1. famatinite-type Cu₃SbSe₄: DFT (PBEsol) mean atomic volume 22.2 Å^3/atom; vs experimental value: volume = 22.59 Å³/atom (diffraction)
2. GaAlAs2 (P3m1), P3m1 order with 50% unlike pairs: r2SCAN+D3(BJ) mean atomic volume 22.6 Å^3/atom
3. α-Ge₃N₄, (0001) biaxial strain, ε = -2.4%: DFT (LDA) mean atomic volume 11.6 Å^3/atom
4. BaSrGe2S6 (P-6m2): MACE-MPA-0 (machine-learned potential) mean atomic volume 23.7 Å^3/atom
5. NiPt₂Si₆ (Immm): DFT (PBEsol) mean atomic volume 14.9 Å^3/atom
6. demicheleite-(Br) (BiSBr), uniaxial [010] strain of +1.5%: PET-OMat-S+D3(BJ) (machine-learned potential) mean atomic volume 26.9 Å^3/atom; vs experimental value: unstrained BiSBr (Pnma): volume = 26.00 Å³/atom (diffraction)
7. InAl₃N₄ (Pm3̄m): DFT (PBE) mean atomic volume 9.9 Å^3/atom
8. ReTiS₂Te₂ (P6̄m2): PBE+D3(BJ) mean atomic volume 20.0 Å^3/atom
9. InSi2VO8 (I-4m2): PET-MAD-S 1.6 (machine-learned potential) mean atomic volume 10.1 Å^3/atom
10. Cr₅TaN₆ (P6̄m2): vdW-DF-cx mean atomic volume 8.5 Å^3/atom
11. HgMgI₄ (P4̄m2), (001) biaxial strain, ε = +1.5%: PBE+D3(BJ) mean atomic volume 40.2 Å^3/atom
12. PtSnS₃Se (P3m1): PBE+D3(BJ) mean atomic volume 21.2 Å^3/atom